Computed values

ScIn2BN4 [C2/m] by HSE06 -> calculated smallest direct gap 1.389 eV
Ti₄CN₃ [No. 47], on the lattice of Zr4CN3 by HISS -> calculated band gap 0.00 eV
MgSe (magnesium selenide) [No. 136], +1.6% biaxial strain in the (100) plane by HSE06 -> calculated band gap 3.52 eV; vs experimental value: unstrained MgSe (zinc blende, F-43m): band gap 4.05 eV (300 K)
RbNaMgO₂ [No. 15] by PBEsol (remark: doubtful) -> hole mass (harmonic mean over directions) 5.614 m_e
Ga3AlN4 [R3m], +0.8% uniaxial strain along [11-20] by r2SCAN+rVV10 -> energy relative to the unstrained cell 0.666 meV/atom, uniaxial stress, positive in tension 2.400 GPa
CdS (cadmium sulfide) [No. 152] by LDA (remark: doubtful) -> volume 19.2 Å³/atom; vs experimental value: CdS (F-43m): volume 24.81 Å³/atom (diffraction)
Pb₂Sn₂Te₂SSe [No. 8] by HSE06 -> energy of mixing from Pb2Sn2S3Se and Pb2Sn2Te3Se in the Cm structure 15.59 meV/atom
RbMgAs₃O₆ [No. 146] by HSE06 -> calculated band gap 5.00 eV
AlSiO₃ [No. 162] by HSE06 (remark: doubtful) -> mean electron mass 1.08 m_e
InCl₂Br [No. 12], +4.5% shear strain between [010] and [001] by PET-OMat-S+D3(BJ) (machine-learned potential) -> energy relative to the unstrained cell 1.338 meV/atom, shear stress 0.329 GPa
TiPt₂Se₆ [No. 164], at 6 GPa by rVV10 -> volume 20.3 Å³/atom
AlSiTe₃ [No. 12], +1% biaxial strain in the (001) plane by evGW@r2SCAN -> calculated smallest direct gap 2.072 eV
SiS₂F₅ [No. 12] by r2SCAN+D3(BJ) -> density of states within about 0.4 eV of the Fermi level 0.136 states/eV per atom, highest zone-centre vibration of the computed cell 781.1 cm⁻¹
W3Mo5 [P4mm] by PBEsol -> calculated band gap 0.00 eV
In₂BAlSb₂P₂ [No. 1] by r2SCAN -> energy of formation -0.17 eV/atom
MgZnSn₂As₄ [No. 7], on the lattice of MgZnGe2As4 by M06-SX -> calculated band gap 1.62 eV